Calculated properties

compound  space group  system  theory  remark  result  experiment
IrCu8  I4/mmm  +1.5% uniaxial strain along [110]  PBEsol  without LO-TO splitting  highest phonon wavenumber at q = 0 (without LO–TO splitting) 243 1/cm  -
LaO$_6$PbSb  P312  +2% (11$\bar{2}$0) biaxial strain, out-of-plane dimension fixed  PBEsol  without LO-TO splitting  highest phonon wavenumber at q = 0 (without LO–TO splitting) 608 1/cm  -
C$_2$CuNa  P4/mmm  uniaxially strained by +0.5% along [100]  r2SCAN  -  computed lowest direct bandgap 1.131 eV  -
CV$_2$Zn$_2$  R$\bar{3}$m  -  optB86b-vdW  -  computed energy band gap 0.0 eV  -
AgCsH$_4$N$_2$  Pm  -  PET-OMAD-S (machine-learned potential)  -  ΔH$_f$ -0.1 eV/atom  -
Pt$_2$S$_8$Se$_2$Sn$_3$  P3m1  uniaxially strained by -0.5% along [11$\bar{2}$0]  rVV10  -  energy difference ΔE with respect to the unstrained lattice 0.200 meV/atom; σ$_{uniaxial}$ (tensile > 0) -0.575 GPa  -
AlCu$_2$InSe$_4$  I$\bar{4}$  biaxially strained by +1.5% in the (001) plane  r2SCAN  without LO-TO splitting  highest phonon wavenumber at q = 0 (without LO–TO splitting) 341 1/cm  -
Sr2AuAs  Fm-3m  -  WC  -  lowest zone-center optical phonon frequency (negative if imaginary) 70.32 1/cm  -
AgAuZr$_2$  P4/mmm  at the lattice parameters of Zr$_2$AuZn  HSE06  -  electronic DOS in a window of about ±0.2 eV centered on the Fermi energy 0.945 states/eV per atom; ⟨v$_F$⟩ 5.267 10⁵ m/s  -
Al3PAs2  P3m1  -  GFN1-xTB (tight binding)  -  G$_{Hill}$ 31.06 GPa; Hill-averaged Young's modulus 80.92 GPa; c$_{11}$ 117.8 GPa; c$_{12}$ 47.94 GPa; c$_{13}$ 39.49 GPa; c$_{33}$ 126.0 GPa  -
AlMg$_2$Pt  P6$_3$/mmc  -  r2SCAN-L  -  electronic DOS in a window of about ±0.2 eV centered on the Fermi energy 0.292 states/eV per atom  -
Y3Fe2Cd  P4/mmm  -  HSE06  doubtful  G$_{Hill}$ 34.66 GPa; Hill-averaged Young's modulus 86.75 GPa; c$_{11}$ 87.47 GPa; c$_{12}$ 48.37 GPa; c$_{13}$ 42.46 GPa; c$_{33}$ 82.71 GPa  -
Al$_3$Cu$_4$Ir  P3m1  -  AM05  -  electronic DOS in a window of about ±0.2 eV centered on the Fermi energy 0.349 states/eV per atom  -
Ag$_8$Au$_3$Cu  C2/m  -  EAM (force field)  -  volume 16 A^3/atom  -
Al$_2$In$_2$PSb$_3$  R3m  biaxially strained by -3% in the (0001) plane  PBEsol  -  volume 28 A^3/atom  -
scheelite GeO$_4$Zr  -  -  HSE06  -  computed energy band gap 5.8 eV  -
AlAsGa$_3$N$_3$  Cm  -  r2SCAN  -  electronic DOS in a window of about ±0.2 eV centered on the Fermi energy 0.057 states/eV per atom  -
LaLiMgPd$_2$  F222  -  r2SCAN  -  computed energy band gap 0.0 eV  -
GaLiMgO$_3$  Imm2  -  ωB97X  -  computed energy band gap 10.5 eV  -
HfPd$_5$Zn  P4/mmm  -  PET-OMat-S (machine-learned potential)  -  compression modulus 135 GPa  -
AgAl$_3$Ti$_2$  R$\bar{3}$m  -  TM  -  magnetic moment per atom 0.2 μ_B/atom  -
CaTeF6  C2/m  -  HSE06  -  lowest zone-center optical phonon frequency (negative if imaginary) 21.66 1/cm  -
AgAuBa$_2$O$_4$  C2/m  -  OFR2  -  computed energy band gap 0.7 eV  -
PtSiTi  F$\bar{4}$3m  biaxially strained by +0.5% in the (001) plane  r2SCAN  -  volume 17 A^3/atom  -
delafossite AgInO2  R-3m  -  HSE06  -  computed energy band gap 1.6 eV  band gap = 2.05 eV (3-layer polytype, powder, diffuse reflectance)
AlMoV$_4$  P4/mmm  pressurized to 6 GPa  PBEsol+SOC  -  electronic DOS in a window of about ±0.2 eV centered on the Fermi energy 0.793 states/eV per atom  -
Ca3MgAg2  P4/mmm  -  HSE06  -  compression modulus 29 GPa  -
Mg2ZrSO3  Cm  -  HSE06  -  computed energy band gap 2.9 eV  -
Cu$_5$Rh  P2/m  -  r2SCAN+D3(BJ)-ATM  -  electronic DOS in a window of about ±0.4 eV centered on the Fermi energy 0.522 states/eV per atom  -
Al$_2$MoRu$_3$  P4/mmm  -  optPBE-vdW  -  electronic DOS in a window of about ±0.4 eV centered on the Fermi energy 0.684 states/eV per atom  -
AgPS  Pnma  at 4.5 GPa  HSE06  -  longest Ag–X distance (X = first-shell neighbor) 2.561 Å; volume change -6.586 %  -
3C-SiC  F-43m  +0.5% biaxial strain in the (110) plane  r2SCAN  -  D$_{calc}$ 3.194 g/cm3; average nearest-neighbor distance 1.889 Å; shortest Si–X distance (X in the first shell) 1.889 Å; longest Si–X distance (X = first-shell neighbor) 1.894 Å; strain along the (110) plane normal -0.131 %  unstrained SiC (β, fcc, F-43m): density = 3.17 g/cm³